Calculated properties

Q: What does r2SCAN+rVV10 give for monoclinic Pu2I3F in C2/m, monoclinic?
A: The mean atomic volume is 35 Å^3/atom.

Task: estimate the r2SCAN+rVV10 result for triclinic C34H18O20Sr5 in P-1, triclinic.
Answer: mean atomic volume 11 Å^3/atom

Q: What does r²SCAN give for gamma-pentaniobium trisilicide?
A: The mean atomic volume is 16 Å^3/atom.
In the lab, Nb5Si3 (I4/mcm) shows a volume of 16.03 Å³/atom (diffraction).

Q: What does r2SCAN+rVV10 give for monoclinic dicopper selenide (Cu2Se) in C2/m, monoclinic?
A: The mean atomic volume is 16 Å^3/atom.
When Cu2Se (F-43m) is measured, the volume is 16.60 Å³/atom (diffraction).